Calculated properties

* CdZn2O3 (space group I-4m2): HSE06@PBE computed minimum direct band gap 1.731 eV
* Pb2ZrSnO6 (space group Amm2, No. 38): PBE computed minimum direct band gap 2.259 eV
* alpha-Sn (space group Fd-3m): WC volume per atom 35.5 Å³/atom [expt.: volume = 34.19 Å³/atom (diffraction)]
* La2Mn3AuSi4 (space group P-4m2, No. 115), +0.5% (001) biaxial strain: PET-OMat-S (machine-learned potential) strain energy 0.480 meV atom⁻¹, mean in-plane stress σ∥ (positive = tensile) 0.865 GPa
* TiCo (space group Pm-3m, No. 221): r2SCAN volume per atom 13.3 Å³/atom
* LiCuCl2 (space group Pmn2_1, No. 31): PBEsol E_f -1.14 eV per atom
* ordered Ta0.5Nb0.5MoCo4 (space group P3m1, No. 156), under uniaxial strain of +1% in the [1-100] direction: MACE-MPA-0 (machine-learned potential) strain energy 0.948 meV atom⁻¹, axial stress under uniaxial loading (tensile positive) 2.415 GPa
* Mo3VS7Se (space group Cm, No. 8), external pressure of 2 GPa: PBE+D3(BJ) computed bandgap energy 0.00 eV
* Zn3As2O8 (space group C2/c, No. 15): MACE-MPA-0 (machine-learned potential) volume per atom 15.1 Å³/atom [expt.: Zn3As2O8 (P21/c): volume = 13.25 Å³/atom (diffraction)]
* MoGeSi (space group I4mm, No. 107): PBEsol E_f -0.40 eV per atom
* SrTiO3 (space group R3m, No. 160): PBE0 computed minimum direct band gap 4.490 eV [expt.: SrTiO3 (cubic perovskite): smallest direct gap = 3.75 eV (298 K, Gamma-Gamma)]
* antifluorite Na2Se: PBE computed bandgap energy 2.10 eV
* AgCrS2 (space group P-3m1, No. 164): PBEsol volume per atom 16.4 Å³/atom [expt.: AgCrS2 (R3m): volume = 17.93 Å³/atom (4 K, diffraction)]
* ordered TlGaSe0.5Te1.5 (space group Fmm2, No. 42): HSE06@PBE computed minimum direct band gap 0.613 eV
* Sn4S5Se3 (space group Pm), Pm order with 33% unlike pairs: HSEsol computed minimum direct band gap 1.264 eV [expt.: SnS1.25Se0.75 (alloy, P-3m1): optical gap = 1.71 eV (300 K, piezoreflectance)]
* Ge2PtS3Se3, nanosheet, under an in-plane biaxial strain of +0.5%: HSE06@PBE (remark: doubtful) electron affinity (EA) 4.85 eV
* cubic GeTiO3: PBEsol incompressibility 198 GPa
* ordered Mg0.5Cd0.5S0.5Se0.5 (space group P3m1, No. 156): LDA volume per atom 25.0 Å³/atom
* body-centered cubic Ti: PBE crystal density 4.609 g/cm3, average nearest-neighbor distance ⟨dNN⟩ 2.819 Å, cell length a 3.255 Å, avg. NN distance at the Ti site (8 neighbors) 2.819 Å [expt.: density = 4.35 g/cm³ (β, high-temperature phase, first solid formed on freezing), a = 3.307 Å (β, bcc, above 882 C)]
* Zr2PtNiGe2 (space group P-4m2): r2SCANh computed bandgap energy 0.89 eV
* KBiHf2O6 (space group Amm2, No. 38), external pressure of 10 GPa: PBEsol volume per atom 13.1 Å³/atom
* ordered Cd0.5Zn0.5Br2, nanosheet: PBE electron affinity (EA) 3.86 eV
* TiTaCAl (space group R3m), on the lattice of TiTaCSi: PBE computed bandgap energy 0.00 eV
* Ti4Mo2CN (space group P-3m1, No. 164): SevenNet-0 (machine-learned potential) (remark: doubtful: it relaxed to a cell whose proportions differ from the given one's by over 8%) volume per atom 13.5 Å³/atom